First-principles data

AgLi3I4 (Amm2) / HSE06 / computed smallest direct gap: 3.957 eV / hole mass (harmonic mean over directions): 0.823 m_e
Bi4SnS7 (Cm) / GLLB-SC / computed smallest direct gap: 1.310 eV
lutetium trichloride (LuCl3) (Pmmn) / HSE06+D3 / computed smallest direct gap: 5.348 eV / median energy of the optical transitions: 10.66 eV
C6Al2Cl10N2S4 (P-1), at a pressure of 6 GPa / HISS / computed smallest direct gap: 1.823 eV / hole mass (harmonic mean over directions): 3.301 m_e
C10H8I2N2Pt (C2/c), at a pressure of 4 GPa / HSE06+D3(BJ) / computed smallest direct gap: 2.242 eV
potassium tantalum oxide (KTaO3) (Pnma), at a pressure of 3 GPa / PBEsol0 / computed smallest direct gap: 4.105 eV; vs observed: KTaO3 (Pm-3m) at ambient pressure: smallest direct gap 4.35 eV (single crystal, spectroscopic ellipsometry)
hexalithium uranate (Li6UO6) (R-3m) / HSE06 / computed smallest direct gap: 4.063 eV
ordered AlP0.25Sb0.75 (R3m) / HSE06 / computed smallest direct gap: 0.943 eV
zinc monoxide (ZnO) (P3m1), (0001)-plane biaxial strain: +1.2% / M08-HX / computed smallest direct gap: 5.862 eV / median energy of the optical transitions: 14.61 eV; vs observed: unstrained ZnO (wurtzite, P63mc): band gap 3.2 eV
Ba2SBr2 (R-3m), at the lattice parameters of Pb2SBr2 / GW (G0W0 from HSE06) / computed smallest direct gap: 4.912 eV
C2N2Te (Cmce), at a pressure of 1.5 GPa / HSE06+D3 / computed smallest direct gap: 4.087 eV / hole mass (harmonic mean over directions): 1.052 m_e
beta-vanadia (P21/m), uniaxial [010] strain of +3% / rev-vdW-DF2 / computed smallest direct gap: 1.595 eV; vs observed: unstrained V2O5 (Pmmn): smallest direct gap 2.3 eV (powder, diffuse reflectance)
magnesium scandium selenide (MgSc2Se4) (P-42m) / r2SCAN / computed smallest direct gap: 2.634 eV; vs observed: MgSc2Se4 (Fd-3m): band gap 2.3 eV (powder, optical absorption)
CdMgSe2 (Cmc21) / TPSSh / computed smallest direct gap: 1.344 eV
Cd2Pb3S5 (I4/mmm), +1.5% biaxial strain parallel to (100), zero out-of-plane strain / TASK / computed smallest direct gap: 1.865 eV
SnPbS2 (Amm2), (001)-plane biaxial strain: +2% / LDA (remark: doubtful: the k-points may have missed a band edge, or a crossing of bands) / computed smallest direct gap: 1.029 eV